Simulation summary

## Er2PtS (Cmcm)
r²SCAN results
volume: 21.1 Å³/atom

## γ-LiAlO2
r²SCAN results
volume: 10.4 Å³/atom
expt.: volume 10.43 Å³/atom (345 K, diffraction)

## arsenopyrite-type FeAsTe
r²SCAN results
shear modulus: 99 GPa
Young's modulus: 232 GPa

## Zn4P6ON12 (I-43m)
r²SCAN+rVV10 results
density: 4.09 g/cm³
energy above competing phases: -8 meV/atom
cohesive energy: 4.58 eV/atom

## In2TeSe4 (I4/m)
r²SCAN+rVV10 results
energy of formation: -0.49 eV/atom

## PrFeGe2O7 (P21/c)
r²SCAN+U results
remark: 4f levels left out
theoretical band gap: 2.95 eV

## W7Mo (R-3m), interstitial Be
r²SCAN results
binding energy of one added Be atom: -4.22 eV
volume that one added Be atom takes up: 10.9 Å³
change of the cell's net moment with one Be atom added: 0.00 μB

## MgZr63 (Im-3m)
GGA-PBEsol results
energy of formation: 0.05 eV/atom

## geikielite (MgTiO3) (R-3)
r²SCAN results
shear modulus: 95 GPa
Young's modulus: 243 GPa

## Ca3TlN (Pm-3m)
r²SCAN+rVV10 results
energy of formation: -0.79 eV/atom

## BeCdSi2P4 (I-4)
r²SCAN+rVV10 results
volume: 18.8 Å³/atom

## Co21In2B6 (Fm-3m)
r²SCAN results
volume: 10.1 Å³/atom

## ZrRuAs (P-62m)
r²SCAN results
density: 9.01 g/cm³
energy above competing phases: 7 meV/atom
cohesive energy: 5.90 eV/atom
states at Fermi level: 0.79 per eV per atom

## Nb2N3 (Pnma)
r²SCAN, harmonic results
lowest optical phonon at Γ (negative if imaginary) by r2SCAN: 114 cm⁻¹
highest phonon at Γ without the LO shift by r2SCAN: 770 cm⁻¹
lowest phonon among the waves that double the cell (negative if imaginary) by r2SCAN: -80 cm⁻¹
most imaginary phonon (negative, or 0 if there is none) by r2SCAN: -80 cm⁻¹
top of the phonon spectrum by r2SCAN: 770 cm⁻¹

## Sc3RhSi3 (Pnma), compare: mixture
LDA against the same mixture relaxed again results
energy in LDA above the mixture of its competing phases: -10 meV per atom

## HT-TiPtGe
r²SCAN results
density: 11.22 g/cm³
energy above competing phases: 131 meV/atom
cohesive energy: 5.59 eV/atom
states at Fermi level: 0.12 per eV per atom